We ran DFT-HSE06 on rhombohedral AlGa4In2P7 in R3m (at a pressure of 4.5 GPa) and found that its volume per atom is 20.8 A^3/atom. When tetragonal Pt4TaMg2Si3 in P-4m2 is calculated with DFT-HSE06, the volume per atom is 16.8 A^3/atom. We ran DFT-r2SCAN on tetragonal InPd2Hf in P4/mmm ((001)-plane biaxial strain: -0.8%) and found that its volume per atom is 18.0 A^3/atom. We ran DFT-r2SCAN on Co4P4Se3S in R3 (+2% biaxial strain in the (11-20) plane) and found that its volume per atom is 14.6 A^3/atom. When monoclinic Mo5Ta2 in C2/m is calculated with DFT-HSE06, the volume per atom is 16.0 A^3/atom. When KTmS2 in R-3m is calculated with PET-OMat-S (machine-learned potential), the volume per atom is 25.5 A^3/atom. In the lab, it shows a volume of 24.92 Å³/atom (293 K, diffraction). We ran optB88-vdW on tetragonal Na2CsPO4 in I-42m and found that its volume per atom is 15.7 A^3/atom. When Ti4SiC3 MAX phase is calculated with PET-OMAD-S (machine-learned potential), the volume per atom is 11.3 A^3/atom. When antiperovskite Li3SeH ((111)-plane biaxial strain: +0.5%) is calculated with DFT (LDA), the volume per atom is 11.4 A^3/atom. When B2 CsBr ((110)-plane biaxial strain: -0.8%) is calculated with DFT-r2SCAN, the volume per atom is 40.0 A^3/atom. When MnFe3PtNi in Pmm2 is calculated with DFT-r2SCAN (remark: doubtful), the volume per atom is 12.9 A^3/atom. When FePt2Ni in P4/mmm (+0.75% biaxial strain in the (001) plane) is calculated with DFT-PBEsol, the volume per atom is 13.3 A^3/atom. We ran PBEsol+D3(BJ) on CsICl6 in R-3 (-3% biaxial strain in the (0001) plane) and found that its volume per atom is 26.0 A^3/atom. We ran PET-OMat-S (machine-learned potential) on Sc4AuAg2Cd in R-3m (+3% uniaxial strain along [0001]) and found that its volume per atom is 20.9 A^3/atom. When Rb2MgMnF6 in P4/mmm (+0.5% biaxial strain in the (001) plane) is calculated with MACE-MPA-0 (machine-learned potential) (remark: not the ground state), the volume per atom is 15.4 A^3/atom. When Fe2Co7Pt3 in Cm (-2% biaxial strain in the (001) plane) is calculated with EAM (force field), the volume per atom is 11.6 A^3/atom.